With PBE0, we obtain for rocksalt magnesium selenide (at 4.5 GPa) a calculated band gap Eg of 3.49 eV. Experimentally, MgSe (zincblende, F-43m) at ambient pressure has a band gap of 4.0 eV. Calculations on rutile-type zirconium(IV) oxide (P4₂/mnm) (at 8 GPa) with r2SCAN yield a calculated band gap Eg of 4.21 eV. Experimentally, ZrO2 (P21/c) at ambient pressure has a band gap of 5.5 eV. With GLLB-SC, we obtain for WCaSrBaO₆ (F4̄3m) a calculated band gap Eg of 5.23 eV. Calculations on CaFCl (R3̄m) with r2SCAN+rVV10 yield a calculated band gap Eg of 6.15 eV. Calculations on Sr3SiO (Imma) with PBEsol (remark: doubtful: the gap is so narrow that the bands may be crossed or inverted) yield a calculated band gap Eg of 0.07 eV. In the lab, Sr3SiO (Pnma) shows a band gap of 0.84 eV (powder, diffuse reflectance). With LDA, we obtain for Al₂MnTe₄ (I4̄2m) (applied [001]–[110] shear of +3.38%) a calculated band gap Eg of 0.64 eV. Calculations on CrWHf₄ (P4/mmm) with HSE06 yield a calculated band gap Eg of 0.00 eV. Calculations on Mo (Im-3m) (+0.5% uniaxial strain along [110]) with LDA (VWN) yield a calculated band gap Eg of 0.00 eV. When unstrained Mo (Im-3m) is measured, the band gap is 0 eV (a metal, no gap). With WC, we obtain for K2NiF4-type ZrBa₂O₄ (applied [110]–[001] shear of +2.25%) a calculated band gap Eg of 2.98 eV. Calculations on W₃NbSe₇Te (P3m1) with r2SCAN+D3(BJ) yield a calculated band gap Eg of 0.00 eV. With HSE06, we obtain for Al₃RhMg₂ (R3̄m) a calculated band gap Eg of 0.00 eV. With r2SCAN0, we obtain for Al₂Sc₃N₅ (R3̄m) a calculated band gap Eg of 2.54 eV. Calculations on InAuS₂ (Pmn2₁) (fixed AgInS₂ cell) with HSE06 yield a calculated band gap Eg of 0.00 eV. Calculations on Zn₅Cd₂MgS₈ (P3m1) with SCAN0 yield a calculated band gap Eg of 3.77 eV. Calculations on Zr₃HfS₂Se₄Te₂ (Cm) with HSE06+D3(BJ) (remark: doubtful: the gap is so narrow that the bands may be crossed or inverted) yield a calculated band gap Eg of 0.10 eV. Calculations on Zn₂BeSSe₂ (Imm2) with WC yield a calculated band gap Eg of 1.93 eV. Calculations on AlCuRu₂ (P4mm) with LDA yield a calculated band gap Eg of 0.00 eV. Calculations on ScGaN2 (R3m) with LAK yield a calculated band gap Eg of 2.93 eV. With GW (G0W0 from r2SCAN), we obtain for h-BN (P63/mmc) (+3.6% shear strain between [11-20] and [0001]) (remark: doubtful: the step to a band edge, which was taken from another method's bands, may not hold here) a calculated band gap Eg of 6.03 eV. In experiments on unstrained BN (hexagonal, P63/mmc), the band gap is 6.4 eV (approximate). With DD-RSH-CAM, we obtain for AlBN2 (Pmn21) a calculated band gap Eg of 6.51 eV. Calculations on Ga₂BeSiN₄ (I4̄2m) with revM11 yield a calculated band gap Eg of 10.16 eV. Calculations on Rb4K4Se3S (Pm) with HSE06 yield a calculated band gap Eg of 2.91 eV. Calculations on Ga₃AlCa₄O₁₀ (Fmm2) with HSE06 yield a calculated band gap Eg of 4.39 eV. Calculations on Cu₄RuTi (F4̄3m) with PBEsol yield a calculated band gap Eg of 0.00 eV. With LDA, we obtain for cadmium(II) selenide (CdSe) (R3m) a calculated band gap Eg of 0.31 eV. Experiment gives CdSe (hexagonal, P63mc) a band gap of 1.7 eV. Calculations on Al₂Y₄O (I4/mmm) (fixed Y₄In₂O cell) with PBEsol yield a calculated band gap Eg of 0.00 eV. With HSE06, we obtain for SnGeO₄ (Pnc2) a calculated band gap Eg of 3.32 eV. With LDA, we obtain for chalcopyrite AgAlS2 (I-42d) a calculated band gap Eg of 1.75 eV. As measured, it has a band gap of 3.13 eV (single crystal, room-temperature gap). Calculations on zirconium monogermanide (ZrGe) (Cmcm) ((001)-plane biaxial strain: +3%, cell clamped out of plane) with HSE06 yield a calculated band gap Eg of 0.00 eV. As measured, unstrained ZrGe (Pnma) has a band gap of 0 eV (metallic, no gap). With HSE06, we obtain for PdRhO₂ (R3̄m) (uniaxial strain ε = -1% along [112̄0]) a calculated band gap Eg of 0.00 eV. Measurements on unstrained PdRhO2 (R-3m) find a band gap of 0 eV (metallic, no gap). With PBE0, we obtain for TiAg₃F₇ (Cm) a calculated band gap Eg of 4.33 eV. Calculations on NaNbTe2 (P-6m2) with HSE06 yield a calculated band gap Eg of 0.71 eV.